Crystal  Space group  System  Theory  Remark  Computed lowest direct bandgap [eV]  lab value
Ga2Al3P5  I-4m2  at 1.5 GPa  DFT (PBE)  -  1.595  -
Ge4S7Se  P3m1  +1% biaxial strain in the (0001) plane  PBE+D2  doubtful: the gap is so narrow that the bands may be crossed or inverted  0.682  -
ordered W₀.₅Mo₀.₅Se₁.₇₅Te₀.₂₅  Pm  (001) biaxial strain, ε∥ = +2%, ε⊥ = 0  PBE+D3(BJ)  -  0.908  -
WSeTe  -  sheet, -0.5% uniaxial strain along a shortest lattice vector  HSE06@PBE  -  1.858  -
PbO  P4/nmm  -  HSE06 hybrid DFT  -  3.148  smallest direct gap 2.84 eV (300 K, optical absorption)
ordered Hf₀.₂₅Zr₀.₂₅Ti₀.₅O₂  Pm  -  DFT (PBE)  -  2.139  -
TeSMo2O12  I4mm  -  HSE06@PBE  -  2.817  -
HfSSe  -  sheet  DFT-LDA  -  1.424  -
rutile HfO₂  -  [100] axis strained uniaxially by -1%  HSE06 hybrid DFT  -  5.691  unstrained HfO2 (monoclinic, P21/c): smallest direct gap 5.61 eV (powder, 300 K, diffuse reflectance)
wurtzite AlN  P63mc  +1% uniaxial strain along [0001]  GW (G₀W₀@LDA)  -  5.686  unstrained AlN (2H, P63mc): band gap 6.2 eV (direct)
LaY₂ScO₆  Cm  -  DFT (PBE)  -  3.424  -
ordered In₀.₅Ga₀.₅S  R3m  -  LDA+SOC  -  0.736  -
Na4PtPdF12  R-3m  -  PBE0@PBE  -  4.469  -
trigonal Te  P3121  -0.75% biaxial strain in the (10-10) plane  GW (G₀W₀@PBE)  -  0.516  unstrained Te (P3121): band gap 0.34 eV (bulk)
RbCaClI₂  P4/mmm  at 4 GPa  HSE06 hybrid DFT  -  5.229  -
cubic ScLaO₃  -  -  DFT (PBEsol)  -  2.731  ScLaO3 (Pnma): band gap 6.0 eV (onset of optical conductivity)
ordered PbZr₀.₅Ti₀.₅O₃  Pmm2  -  GW (G₀W₀@PBEsol)  -  3.776  -
Li₅FBr₄  I4/mmm  -  DFT (PBE)  -  3.810  -
AsAlO₃  R3m  -  HSE06@PBE  -  5.769  -
K₂AgGaF₆  Fm-3m  -  HSE06@PBE  -  4.120  -
PbSnCl₄  R-3m  -  rev-vdW-DF2  -  2.653  -
gamma-Si₃N₄  -  at 16 GPa  revPBE  -  3.493  Si3N4 (cubic spinel, Fd-3m) at ambient pressure: band gap 4.8 eV (powder, soft X-ray absorption and emission spectroscopy)
α-B  -  -  AM05  -  1.669  B (amorphous): smallest direct gap 2.08 eV (298 K, onset of direct absorption, tentative assignment, 0.37 um film, optical absorption)
anatase-type ZrO₂  I4₁/amd  -  B3LYP  -  6.118  ZrO2 (monoclinic, P21/c): smallest direct gap 5.3 eV (electron energy loss spectroscopy)
Al₄P₃N  P-43m  -  HSE06@PBE  -  1.391  -
ordered Mg₀.₅Cd₀.₂₅Zn₀.₂₅O  P4/mmm  (100) biaxial strain, ε∥ = -1.5%, ε⊥ = 0  PW91  -  2.214  -
ZnLa2P2Te  P-6m2  +1.5% biaxial strain in the (0001) plane, other dimensions held  DFT (PBEsol)  -  1.553  -
Sn₄SOSeTe  Pm  -  HSE06@PBE  -  1.111  -
ordered W₀.₅Mo₀.₅S₀.₇₅Se₁.₂₅  P3m1  (0001) biaxial strain, ε∥ = -3%, ε⊥ = 0  HSE06@PBE  -  1.953  -
Ga₅BP₆  Cm  -  HSE06@PBE  -  2.318  -
CsTlTiH₆  P3m1  -  HSE06 hybrid DFT  -  2.495  -
PbGe2SiO8  Cmm2  -  DFT (PBEsol)  -  0.764  -